Within r2SCAN meta-GGA, Y3AlN [Pm-3m] (remark: without LO-TO splitting) is found to have a highest optical phonon frequency at Γ of 426 cm-1.
Ti2PtAgAl2 [P-6m2] was studied in PBEsol+DMFT, where its maximum dynamically screened moment of a d shell in the paramagnetic state equals 0.305 μ_B, its max. instantaneous d moment equals 1.663 μ_B and its mass enhancement m*/m equals 1.237.
Within HISS, ordered VGe0.5Si1.5 [Amm2] is found to have a DOS near E_F (about ±0.2 eV) of 0.317 states/eV per atom.
Bi2TeO6 [Ccce] was studied in PBEsol+D3(BJ) (remark: doubtful: it includes the strain energy of another functional's geometry), where its E_f equals -1.21 eV/atom.
Within HSE06 hybrid DFT, Hf3Sn [Pm-3n] (constrained to the Nb3Sn lattice) is found to have a DOS near E_F (about ±0.2 eV) of 0.824 states/eV per atom.
Within Stillinger-Weber (force field), ordered Cd0.5Zn0.5S [P-4m2] (-0.8% strain applied along the [001] axis) is found to have an energy difference ΔE with respect to the unstrained lattice of 0.344 meV per atom and a uniaxial tensile stress (negative in compression) of -0.620 GPa.
Within r2SCAN meta-GGA, VWCuPt [Pmmm] is found to have a lowest optical phonon frequency at Γ (imaginary shown as negative) of 117.1 cm-1, an EPC constant λ of 1.308 and an electronic mean free path ℓ at 300 K of 2.446 nm.
tetragonal BaPbO3 [I4/mcm] was studied in DFT (PBEsol) (remark: doubtful: the gap is so narrow that the bands may be crossed or inverted), where its calculated E_gap equals 0.08 eV.
MgZrRh [P4/nmm] was studied in PET-OMat-S (machine-learned potential), where its E_f equals -0.53 eV/atom.
Within MACE-MPA-0 (machine-learned potential), Ba2Cu3 [R-3m] is found to have a bulk elastic modulus of 26 GPa.
In3Al4P3As4 [R3m] was studied in r²SCAN+rVV10 (remark: doubtful: it includes the strain energy of another functional's geometry), where its E_f equals -0.49 eV/atom.
SnGe5P6 [Cm] (external pressure of 1.5 GPa) was studied in r²SCAN+D3(BJ), where its lattice parameter a equals 6.325 Å, its b equals 10.95 Å, its lattice parameter c equals 7.780 Å, its ρ equals 4.273 g/cm^3, its average nearest-neighbor distance ⟨d_NN⟩ equals 2.344 Å and its shortest center-to-vertex distance in the Sn coordination polyhedron equals 2.496 Å.
Mg2CdZn3S6 [P3m1] was studied in DFT (PBEsol), where its lowest optical phonon frequency at Γ (imaginary shown as negative) equals 29.41 cm-1, its mean clamped-ion dielectric constant equals 5.380, its static refractive index n(0) averaged over directions equals 2.320 and its Δn (n_e − n_o) equals -0.001.
ordered Hf0.5Zr0.5Cl2 [Pm] was studied in rev-vdW-DF2, where its Γ-point frequency of the computational cell's topmost phonon branch equals 335.0 cm-1.
CdGeBi2 [I-42d] was studied in DFT-LDA, where its DOS near E_F (about ±0.2 eV) equals 0.099 states/eV per atom.
SiSSe [C2/m] was studied in DD-RSH-CAM, where its calculated E_gap equals 3.84 eV.
Within DFT (PBEsol), BaSr2Pb3SeS5 [Cm] is found to have an E_f of -1.34 eV/atom.
Within DFT (PBEsol), FeCu2Zn4 [I4/mmm] (remark: without LO-TO splitting) is found to have a highest optical phonon frequency at Γ of 287 cm-1.
Within DFT (PBEsol), MgPb2Br5Cl [Cm] is found to have a total (electronic + ionic) dielectric constant of 13.1.
TiWVC3 [P3m1] was studied in HSE06 hybrid DFT, where its DOS near E_F (about ±0.2 eV) equals 0.351 states/eV per atom.
Within DFT-LDA, Ca3MgCuAg [I4/mmm] is found to have an E_f of -0.15 eV/atom.
Sc2RuNi [P4/mmm] was studied in DFT (PBEsol), where its mean atomic volume equals 15.6 Å^3/atom.
ordered CsK0.5Rb0.5Se0.25S0.75 [Fmm2] was studied in PET-MAD-S 1.6+D3(BJ) (machine-learned potential), where its bulk elastic modulus equals 17 GPa.
Within DFT (PBEsol), BaTiNb2O8 [P-3m1] is found to have a C33 of 97.50 GPa, a C44 of 21.29 GPa, a ν_H of 0.331, a polycrystalline P-wave velocity of 5.074 km s⁻¹, a S-wave velocity of the polycrystalline material of 2.550 km s⁻¹ and a θ_D from elastic constants of 333.0 K.
Within PET-OMat-S (machine-learned potential), Sc3Al [I4/mmm] is found to have a mean atomic volume of 21.8 Å^3/atom.
Within MACE-MPA-0 (machine-learned potential), Gd6Ga2CO [Fm-3m] is found to have a polycrystalline shear modulus in the Voigt-Reuss-Hill approximation of 42.82 GPa, a VRH Young's modulus of 109.7 GPa, a Γ-point frequency of the computational cell's topmost phonon branch of 415.0 cm-1, a ν_H of 0.281, a polycrystalline P-wave velocity of 4.160 km s⁻¹ and a S-wave velocity of the polycrystalline material of 2.297 km s⁻¹.
Within vdW-DF3-opt1, MgCaTe2 [P4/mmm] is found to have a mean atomic volume of 28.7 Å^3/atom.
ordered Ni2Sn0.5Si0.5O4 [F-43m] (external pressure of 4 GPa) was studied in HSE06 hybrid DFT, where its highest spin magnetic moment among all atomic sites equals 1.728 μ_B.
Within r2SCAN meta-GGA, pyrite IrO2 is found to have an EPC constant λ of 0.348 and an electronic mean free path ℓ at 300 K of 5.091 nm.
In the lab, CuSeO3 (Pnma) at ambient pressure shows a saturation moment per atom of 0.14 μB (powder, magnetometry). CuSeO3 [P-1] (external pressure of 4 GPa) was studied in HSE03 (remark: not the ground state), where its net magnetic moment μ equals 0.20 μ_B/atom.
Within DFT (PBEsol), Nb3Cu [Pm-3n] is found to have a bulk elastic modulus of 184 GPa.
NbSe2IBr [P-1] was studied in r²SCAN+D3(BJ), where its lowest optical phonon frequency at Γ (imaginary shown as negative) equals 55.54 cm-1.